First-principles data

compound  symmetry  case  method  remark  result  observed
indium gallium platinum oxide In6Ga2PtO8  Fm-3m  lead substituting for indium (Pb(In)), on 1 of 12 sublattice sites  HSE06  doubtful  net spin magnetic moment per cell 0.000 Bohr magnetons; maximum atom-resolved spin moment 0.000 Bohr magnetons  -
neodymium rhodium phosphide NdRh2P2  P4/nmm  -  GGA-PBEsol  -  lattice parameter a 4.096 angstrom; unit cell dimension c 9.502 angstrom; ρ_calc 8.582 g/cm3; average distance from each atom to its closest neighbor 2.499 angstrom; shortest interatomic distance 2.321 angstrom  -
Ti-W compound TiW4  I4/m  (110) surface plane, d_slab = 19.9 Å  GGA-PBEsol  -  calculated bandgap 0.00 eV  -
ordered MoS0.6Se1.4  Cm  two-dimensional (2D) nanosheet, thickness of 2 layers  HSE06+D3(BJ)  doubtful  IP 5.70 eV  -
α-AgGaO2  R-3m  -  rSCAN  -  calculated largest eigenvalue gap in the neighborhood of the Fermi level 1.070 eV; calculated E_gap (HOMO-LUMO) 1.070 eV  band gap 2.5 eV (3-layer polytype, powder, diffuse reflectance)
Au-Cu-Sn-Bi compound Au2Cu2SnBi  I4mm  zinc substituting for gold (Zn(Au)) (next to 1 Au, 4 Bi, 4 Cu and 1 Sn), on 1 of 10 sublattice sites  LDA  -  density of states within about 0.4 eV of the Fermi energy 0.351 states/eV per atom  -
BaSrZrTiO6  F-43m  -  rigid-ion Morse (force field)  -  Voigt–Reuss–Hill shear modulus 90.66 GPa; Young's modulus (Voigt–Reuss–Hill average) 231.2 GPa; highest Γ-point phonon frequency of the simulation cell 890.1 cm-1; Poisson's ratio (Voigt–Reuss–Hill average) 0.275; vL (polycrystal) 7.166 km/s; transverse sound velocity vt of the polycrystalline aggregate 3.993 km/s  -
Ti-Co-Cu compound Ti2Co2Cu  P4/mbm  (100) surface plane, d_slab = 10.0 Å  HSE06  -  workfunction 3.87 eV  -
La-Pt-Ga compound La2PtGa  P21/m  (100) surface plane, d_slab = 17.1 Å  r²SCAN  -  density of states within about 0.2 eV of the Fermi energy 0.878 states/eV per atom  -
ScHf2NbCo8  R3m  Pd substituting for Co (site 2 of 4), 1 in 24  GAM  -  density of states within about 0.4 eV of the Fermi energy 1.352 states/eV per atom  -
Mn3FePt4Ni5  Cm  -  r²SCAN  not the ground state  average bond length from Fe to its 12 closest atoms 2.633 angstrom; average bond length from Mn to its 12 closest atoms 2.653 angstrom  -
Y4SnSbS2  P2/m  -  GGA-PBEsol  -  cell volume per atom 24.4 Å³ per atom  -
strontium iridium cobalt silicide SrIrCoSi2  I-4m2  (100) surface plane, d_slab = 8.0 Å  r²SCAN  -  workfunction 3.94 eV  -
Nb-Ni compound NbNi3  P63/mmc  -  r²SCAN  -  ρ_calc 9.281 g/cm3; average distance from each atom to its closest neighbor 2.498 angstrom; lattice parameter a 5.092 angstrom; unit cell dimension c 4.287 angstrom; average bond length from Nb to its 12 closest atoms 2.583 angstrom  -
PbCN2  Pnma  -  HSE12s  -  calculated bandgap 2.47 eV  -
calcium titanium fluoride CaTiF6  -  (001) surface slab, t ≈ 8 Å, outermost F atoms replaced with Br  GGA-PBEsol  -  average distance from each atom to its closest neighbor 1.991 angstrom; z_max − z_min of the atomic positions 9.273 angstrom; distance from a substituent to the closest unsubstituted atom of the slab 2.383 angstrom  -